Computed values

yttrium monophosphide [#225] / DFT-PBEsol / calculated bandgap: 0.00 eV [experiment: band gap 1.0 eV]
GaAl2P2As [#44] / DFT-PBEsol / calculated bandgap: 1.32 eV
CuZnO2, (110)-oriented slab, thickness ≈ 8 Å, indexed as {110} in the underlying tetragonal cell, Pb substituted for the outermost Cu / DFT-r2SCAN / calculated bandgap: 0.37 eV
cadmium(II) chloride [#166], nanosheet, 3 monolayers / HSE06@PBE / calculated bandgap: 5.00 eV [experiment: bulk CdCl2 (R-3m): band gap 6.4 eV (single crystal, near-normal-incidence reflectance)]
Ta2O5 [Cmmm] / PBE0@PBE / calculated bandgap: 4.67 eV [experiment: Ta2O5 (phase not stated): band gap 3.9 eV]
(110)-oriented zinc-blende magnesium telluride surface, thickness t = 11.5 Å / PBEsol+SOC / calculated bandgap: 2.20 eV [experiment: bulk MgTe (F-43m): band gap 3.6 eV]
PTaO4 [#65] / DFT-HSE06 / calculated bandgap: 0.00 eV
molybdenum, (001)-oriented slab, ≈11-Å-thick layer / DFT (LDA) / calculated bandgap: 0.00 eV
(100)-oriented RuRh5 surface [#12], thickness t = 5.7 Å / DFT-PBEsol / calculated bandgap: 0.00 eV
ordered Cs0.5K0.5F [#123] / HSE06@PBE / calculated bandgap: 6.94 eV
HfSSe [#8], nanosheet, 2 monolayers / DFT-r2SCAN / calculated bandgap: 0.92 eV
MoSeTe [#164], nanosheet, 3 monolayers / HSE06@PBE / calculated bandgap: 0.89 eV